Computed values

| crystal | space group | functional | remark | result | experiment |
|---|---|---|---|---|---|
| hafnium zirconium nitride Hf2Zr2N3 | I4/mmm, No. 139 | MACE-MPA-0 (machine-learned potential) | - | GH 114.4 GPa; VRH Young's modulus 292.6 GPa; c11 431.6 GPa; c12 143.5 GPa; c13 129.9 GPa; c33 330.3 GPa | - |
| RbKAuSb | Ama2 | DFT (PBEsol) | - | GH 7.53 GPa; VRH Young's modulus 19.78 GPa; Hill-averaged Poisson ratio 0.313; polycrystalline longitudinal sound velocity 2.284 km/s; transverse elastic wave velocity in the polycrystal 1.191 km/s; Debye temperature from elastic wave velocities 121.7 K | - |
| niobium iridium silicide NbIrSi2 | Pmc2_1, No. 26 | PET-OMat-S (machine-learned potential) | - | GH 57.30 GPa; VRH Young's modulus 156.3 GPa; Hill-averaged Poisson ratio 0.364; polycrystalline longitudinal sound velocity 5.294 km/s; transverse elastic wave velocity in the polycrystal 2.446 km/s; Debye temperature from elastic wave velocities 334.2 K | - |
| ZrCdNAs | R-3m | PET-OMat-S (machine-learned potential) | - | GH 30.55 GPa; VRH Young's modulus 81.89 GPa; c11 122.7 GPa; c12 66.25 GPa; c13 74.39 GPa; c33 96.96 GPa | - |
| Ba2WO5 | C2/c | r2SCAN meta-GGA | - | GH 40.02 GPa; VRH Young's modulus 105.0 GPa; largest normal-mode wavenumber at the simulation cell's Brillouin-zone center 837.5 cm⁻¹; Hill-averaged Poisson ratio 0.312; polycrystalline longitudinal sound velocity 4.634 km/s; transverse elastic wave velocity in the polycrystal 2.424 km/s | - |
| AlVO4 | F-43m | BLYP | - | GH 22.46 GPa; VRH Young's modulus 62.31 GPa; c11 111.2 GPa; c12 82.75 GPa; c44 30.48 GPa | - |
| IrAgCu2 | P2/m | PET-OMat-S (machine-learned potential) | - | GH 53.03 GPa; VRH Young's modulus 143.8 GPa; Hill-averaged Poisson ratio 0.356; polycrystalline longitudinal sound velocity 4.336 km/s; transverse elastic wave velocity in the polycrystal 2.053 km/s; Debye temperature from elastic wave velocities 284.7 K | - |
| ordered Al1.5Ga0.5SiO5 | Pnn2, No. 34 | DFT (PBEsol) | - | GH 83.86 GPa; VRH Young's modulus 210.9 GPa; largest normal-mode wavenumber at the simulation cell's Brillouin-zone center 1068 cm⁻¹; mixing enthalpy with respect to Pnnm Al2SiO5 and Pnnm Ga2SiO5 2.448 meV/atom; Hill-averaged Poisson ratio 0.257; polycrystalline longitudinal sound velocity 8.613 km/s | - |
| ordered Cd0.4Hg0.4Zn0.2Te | R3m, No. 160 | PET-OMat-S (machine-learned potential) | - | GH 14.81 GPa; VRH Young's modulus 38.85 GPa; c11 56.94 GPa; c12 23.73 GPa; c13 20.85 GPa; c33 64.28 GPa | - |
| Na3SSe3Ta | Cm, No. 8 | SevenNet-0 (machine-learned potential) | - | GH 5.21 GPa; VRH Young's modulus 14.26 GPa; largest normal-mode wavenumber at the simulation cell's Brillouin-zone center 431.3 cm⁻¹; mixing enthalpy with respect to I-42m Na3TaS4 and I-42m Na3TaSe4 -3.223 meV/atom; Hill-averaged Poisson ratio 0.368; polycrystalline longitudinal sound velocity 2.707 km/s | - |
| Au3AsTe4 | I-42m | PET-OMat-S (machine-learned potential) | - | GH 11.75 GPa; VRH Young's modulus 32.65 GPa; c11 61.90 GPa; c12 43.74 GPa; c13 42.88 GPa; c33 59.10 GPa | - |
| bismuth sulfide Bi2S3 | R-3c, No. 167 | DFT (PBEsol) | - | GH 11.05 GPa; VRH Young's modulus 31.06 GPa; c11 67.54 GPa; c12 52.23 GPa; c13 47.36 GPa | Bi2S3 (Pnma): Young's modulus 41.5 GPa |
| SnSi4C5 | I-4m2 | DFT (PBEsol) | - | GH 154.4 GPa; VRH Young's modulus 369.1 GPa; c11 446.7 GPa; c12 30.78 GPa; c13 130.4 GPa | - |
| titanium hafnium tantalum germanide TiHfTaGe6 | P2, No. 3 | SevenNet-0 (machine-learned potential) | - | GH 46.43 GPa; VRH Young's modulus 123.3 GPa; largest normal-mode wavenumber at the simulation cell's Brillouin-zone center 231.1 cm⁻¹; mixing enthalpy with respect to C222 TiTa2Ge6 and C222 TiHf2Ge6 0.988 meV/atom; Hill-averaged Poisson ratio 0.328; polycrystalline longitudinal sound velocity 4.412 km/s | - |
| Al2BSb3 | I-4m2 | PET-OMAD-S (machine-learned potential) | - | GH 31.69 GPa; VRH Young's modulus 81.14 GPa; c11 106.0 GPa; c12 27.19 GPa; c13 46.92 GPa; c33 101.1 GPa | - |
| Hg-Sn-Bi compound HgSnBi2 | I-42d, No. 122 | PET-OMat-S (machine-learned potential) | - | GH 10.37 GPa; VRH Young's modulus 27.97 GPa; c11 37.72 GPa; c12 29.08 GPa; c13 24.61 GPa; c33 45.24 GPa | - |
| half-Heusler GePtTi | F-43m, No. 216 | r2SCAN meta-GGA | - | GH 67.45 GPa; VRH Young's modulus 178.5 GPa; c11 227.7 GPa; c12 138.4 GPa; c44 88.94 GPa; Hill-averaged Poisson ratio 0.323 | - |
| Ni4LiSb | C2/m | MACE-MPA-0 (machine-learned potential) | - | GH 59.28 GPa; VRH Young's modulus 155.8 GPa; Hill-averaged Poisson ratio 0.315; polycrystalline longitudinal sound velocity 5.187 km/s; transverse elastic wave velocity in the polycrystal 2.698 km/s; Debye temperature from elastic wave velocities 388.8 K | - |
| Zr-V-W compound ZrV5W2 | I4/mmm, No. 139 | PET-MAD-S 1.6 (machine-learned potential) | - | GH 46.10 GPa; VRH Young's modulus 126.8 GPa; c11 241.8 GPa; c12 129.1 GPa; c13 135.5 GPa; c33 242.9 GPa | - |
| BaPdAsO6 | P312 | SevenNet-0 (machine-learned potential) | - | GH 31.71 GPa; VRH Young's modulus 85.01 GPa; c11 159.8 GPa; c12 95.55 GPa; c13 52.13 GPa; c33 111.0 GPa | - |
| Ti-Nb-Ir compound Ti2NbIr9 | P-3m1, No. 164 | PET-OMAD-S (machine-learned potential) | - | GH 185.4 GPa; VRH Young's modulus 459.8 GPa; largest normal-mode wavenumber at the simulation cell's Brillouin-zone center 242.2 cm⁻¹; mixing enthalpy with respect to Pm-3m TiIr3 and Pm-3m NbIr3 -6.347 meV/atom; Hill-averaged Poisson ratio 0.240; polycrystalline longitudinal sound velocity 5.392 km/s | - |
| ordered In2.5Ga0.5NBi2 | C2, No. 5 | PET-OMat-S (machine-learned potential) | - | GH 12.18 GPa; VRH Young's modulus 33.64 GPa; Hill-averaged Poisson ratio 0.381; polycrystalline longitudinal sound velocity 2.929 km/s; transverse elastic wave velocity in the polycrystal 1.282 km/s; Debye temperature from elastic wave velocities 141.7 K | - |
| BiFe2O8Sb | Immm, No. 71 | HSE06 hybrid DFT | not the ground state | GH 93.65 GPa; VRH Young's modulus 242.0 GPa; largest normal-mode wavenumber at the simulation cell's Brillouin-zone center 749.6 cm⁻¹; largest atomic spin magnetic moment 4.215 μB; Hill-averaged Poisson ratio 0.292; polycrystalline longitudinal sound velocity 6.814 km/s | - |
| AsSi2Ti6 | P-62m, No. 189 | PET-OMAD-S (machine-learned potential) | - | GH 66.32 GPa; VRH Young's modulus 172.1 GPa; c11 242.0 GPa; c12 94.70 GPa; c13 113.9 GPa; c33 162.1 GPa | - |